When CsPbCl3 (Pm-3m) is measured, the bulk modulus is 20.5 GPa (cubic perovskite, 323 K, adiabatic, from single-crystal constants, pulse ultrasonic elastic constants). GGA-PBEsol gives cubic CsPbCl3 (Pm-3m) a bulk modulus B of 25 GPa.

When LaRu4Sb12 (Im-3) is measured, the bulk modulus is 98 GPa (filled skutterudite). HSE06+D3 gives LaRu4Sb12 (Im-3) a bulk modulus B of 126 GPa.

Experiment gives AgGaS2 (I-42d) a bulk modulus of 67 GPa (chalcopyrite). r²SCAN gives tetragonal AgGaS₂ a bulk modulus B of 68 GPa.

Experimentally, CuZn (Pm-3m) has a bulk modulus of 116.2 GPa (from measured elastic constants). vdW-DF2 predicts that β-brass (CuZn) (Pm3̄m) has a bulk modulus B of 78 GPa.

In the lab, MgB2 (P6/mmm) shows a bulk modulus of 147.2 GPa. PBEsol, Reuss's bound at 300 K, on the crystal relaxed again in that predicts that AlB2-type MgB₂ (P6/mmm) has a bulk modulus B of 140 GPa.

GGA-PBEsol gives eta-carbide-type Ti₄Ni₂O a bulk modulus B of 187 GPa.

In the lab, PtAs2 (Pa-3) shows a bulk modulus of 220 GPa (high-pressure equation of state). RPA predicts that PtAs2 (Pa-3) (on the r2SCAN structure) has a bulk modulus B of 163 GPa.

As measured, YbSe (Fm-3m) has a bulk modulus of 61 GPa (298 K). r2SCAN+rVV10 gives rock-salt YbSe (Fm-3m) a bulk modulus B of 60 GPa.

In the lab, ZnAl2O4 (Fd-3m) shows a bulk modulus of 208.5 GPa (gahnite, adiabatic, Brillouin scattering). optB86b-vdW predicts that ZnAl₂O₄ spinel has a bulk modulus B of 197 GPa.

When Bi2Te3 (R-3m) is measured, the bulk modulus is 32.5 GPa (alpha, rhombohedral tetradymite). vdW-DF-cx gives rhombohedral Bi₂Te₃ a bulk modulus B of 32 GPa.

PBE+D3 gives L12 ZrRh₃ a bulk modulus B of 232 GPa.

When MnFe2O4 (Fd-3m) is measured, the bulk modulus is 185 GPa (spinel). PBE0 predicts that spinel MnFe₂O₄ has a bulk modulus B of 176 GPa.

Experimentally, SrTe (Fm-3m) has a bulk modulus of 40 GPa (powder, high-pressure X-ray diffraction). PET-OMat, Reuss's bound at 300 K, on a structure that the potential relaxed and DFT didn't gives rock salt SrTe a bulk modulus B of 31 GPa.

In experiments on ScAl3 (Pm-3m), the bulk modulus is 99 GPa (L1_2, 298 K). revTPSS predicts that L12 ScAl3 (Pm-3m) has a bulk modulus B of 93 GPa.

B3LYP predicts that jamesonite Pb₄FeSb₆S₁₄ (remark: it relaxed far from the starting structure) has a bulk modulus B of 13 GPa.

r2SCANh gives Ca₂Fe₂O₅ (Pnma) a bulk modulus B of 142 GPa.

In the lab, SnO2 (P42/mnm) shows a bulk modulus of 212.3 GPa (adiabatic). BLYP gives cassiterite (SnO₂) a bulk modulus B of 155 GPa.

Measurements on Ti3GeC2 (P63/mmc) find a bulk modulus of 197 GPa (powder, diamond-anvil X-ray diffraction). LAK predicts that Ti3GeC2 (P63/mmc) has a bulk modulus B of 184 GPa.

r²SCAN predicts that chalcopyrite ZnGeAs₂ (I4̄2d) has a bulk modulus B of 70 GPa.

Measurements on MnF2 (P42/mnm) find a bulk modulus of 89.1 GPa (rutile, 293 K, isothermal, Hill average of single-crystal constants, pulse ultrasonic). B3LYP predicts that rutile-type MnF₂ has a bulk modulus B of 88 GPa.

r2SCAN+D3 gives Tl2Cd2(SO4)3 (P213) (remark: D3 may have made this false) a bulk modulus B of 31 GPa.

As measured, Rh (Fm-3m) has a bulk modulus of 251 GPa (powder, 295 K, X-ray diffraction in a diamond anvil cell). rVV10 predicts that Rh (Fm-3m) has a bulk modulus B of 243 GPa.

HSE06+D3 gives cubic perovskite BaZrO₃ a bulk modulus B of 174 GPa.

When RbI (Fm-3m) is measured, the bulk modulus is 10.6 GPa (300 K). PET-OMat, Reuss's bound at 300 K, on a structure that the potential relaxed and DFT didn't gives rock-salt RbI (Fm-3m) a bulk modulus B of 8 GPa.